Computed values

MgCrO4 [Cmcm]; r2SCAN+rVV10; volume per atom: 11.8 Å³ per atom; vs observed: volume 11.78 Å³/atom (diffraction)
Ca₃SiH₂ [#63]; HSE06 hybrid DFT; volume per atom: 20.4 Å³ per atom
TiS₂ [#166]; r2SCAN+D4; theoretical Kane parameter Ep for the transition across the lowest direct bandgap: 2.04 eV
PbHgF6 [R-3]; r2SCAN meta-GGA; ε∞: 2.87; lowest zone-center optical phonon frequency: 67 cm-1; ω_max(Γ) with LO–TO splitting: 541 cm-1; dielectric factor 1/ε∞ − 1/ε0 in the Fröhlich coupling: 0.238
Ca₅Ti₂As₆ [#55]; r2SCAN meta-GGA; enthalpy of formation: -1.26 eV/atom
La₃MgO₄N [#123]; HSE06 hybrid DFT; volume per atom: 14.6 Å³ per atom
Th₂RuC₂ [#139]; r2SCAN meta-GGA; enthalpy of formation: -0.35 eV/atom
RbAlSi₂Te₆ [#1]; r2SCAN+rVV10; volume per atom: 34.2 Å³ per atom
YbRu₂P₂ [#139]; GGA-PBEsol; temperature coefficient of the phonon-limited resistivity at room temperature: 0.39 % per K
K₂Ca₃Si₃O₁₀ [#15]; r2SCAN meta-GGA (remark: without LO-TO splitting); highest optical phonon frequency at Γ: 1078 cm-1
TlF [#215]; HSE06 hybrid DFT; theoretical smallest direct band-gap energy Eg,dir: 3.22 eV
LaBi2Te2I5 [C2/m]; HSE06+D3; theoretical smallest direct band-gap energy Eg,dir: 1.45 eV; theoretical density: 6.53 g cm⁻³; E_hull (compound itself excluded from the hull): 59 meV atom⁻¹